compound	symmetry	case	functional	remark	result	measured
SnGe2N4	Imma	+0.75% biaxial strain in the (001) plane	PET-MAD-S 1.6 (machine-learned potential)	-	E(ε) − E(0) 1.351 meV/atom; average in-plane stress (σ_xx + σ_yy)/2 (tensile > 0) 2.610 GPa	-
Mg₂PBr	-	sheet	LAK	-	min. optical phonon freq. at Γ (imag. as negative) 58.76 cm⁻¹	-
MnRuPtGa	F-43m	-	PET-OMat-S (machine-learned potential)	-	incompressibility 185 GPa	-
alpha-AgSbS₂	C2/c	+0.75% uniaxial strain along [001]	DFT-PBE	-	m_e* 0.61 m₀	-
CaCH2O3Cl	C2/m	-1% biaxial strain in the (001) plane	DFT-PBEsol	-	E(ε) − E(0) 1.302 meV/atom; average in-plane stress (σ_xx + σ_yy)/2 (tensile > 0) -1.533 GPa	-
AlMnLa₂O₆	P4/mmm	at 5 GPa	DFT (LDA)	doubtful	total magnetic moment per atom 0.4 μB per atom	-
fluorite-type SnO2	Fm-3m	-	DFT (LDA)	-	V/N 11 Å3/atom	SnO2 (P42/mnm): volume 11.92 Å³/atom (diffraction)
Al₈Mn₄Lu	I4/mmm	at 8 GPa	DFT-PBEsol	-	ΔV/V -4.864 %	-
Ti₂CoMnO₆	R3	-	DFT-PBEsol	not the ground state	V/N 10 Å3/atom	-
LaAs	P6₃/mmc	started as NiAs type	DFT (LDA)	doubtful	density of states within about 0.2 eV of the Fermi energy 0.116 states/eV per atom	-
Ag₄Au	Ccce	-	LAK	-	density of states within about 0.2 eV of the Fermi energy 0.238 states/eV per atom	-
ZrAl₄C₄	P3̄m1	at 16 GPa	MACE-MPA-0 (machine-learned potential)	-	V/N 11 Å3/atom	-
LaAgPb5	P4/mmm	+1.5% biaxial strain in the (001) plane, other dimensions held	DFT-r2SCAN	-	calculated band gap E_g 0.0 eV	-
Pb₃Sn₃C₄Ge₂	P3m1	at 1.5 GPa	rev-vdW-DF2	-	V/N 21 Å3/atom	-
GeSi₂N₄	Pm	-	DFT-PBE	-	directional harmonic mean hole mass ⟨1/m_h*⟩⁻¹ 1.178 m₀	-
baddeleyite-type TiO₂	-	+1.6% biaxial strain in the (001) plane, other dimensions held	DFT-PBEsol	doubtful	directional harmonic mean hole mass ⟨1/m_h*⟩⁻¹ 2.435 m₀	unstrained TiO2 (anatase, I41/amd): hole mass 0.8 m_e
Mo₂ZnCdO₈	P2	+0.8% biaxial strain in the (100) plane	DFT-PBEsol	doubtful	m_e* 1.48 m₀	-
ZrTiPd2Sn2	P-4m2	at 4 GPa	DFT-PBEsol	-	V/N 20 Å3/atom	-
B₂NP	P3m1	-	PET-OMat-S (machine-learned potential)	without LO-TO splitting	highest-frequency Γ mode without LO–TO splitting 954 cm⁻¹	-
Mo₅NbN₆	C2/m	-	DFT-r2SCAN	-	shortest bond length from Mo to its first coordination sphere 2.154 Å; longest Mo bond length in the first coordination shell 2.226 Å	-
Ni₉LaMg₂	R3̄m	+1% biaxial strain in the (0001) plane	r2SCAN+rVV10	-	total magnetic moment per atom 0.3 μB per atom	-
MgNb2O6	P42/mnm	-1.5% biaxial strain in the (001) plane, other dimensions held	MACE-MPA-0 (machine-learned potential)	-	E(ε) − E(0) 5.985 meV/atom; average in-plane stress (σ_xx + σ_yy)/2 (tensile > 0) -5.554 GPa	-
ordered Mg₀.₅Cd₀.₅O	R3̄m	-	DFT-PBEsol	-	enthalpy of formation -1.9 eV/atom	-
InBBi₂	R3m	-	DFT-PBEsol	-	enthalpy of formation 0.6 eV/atom	-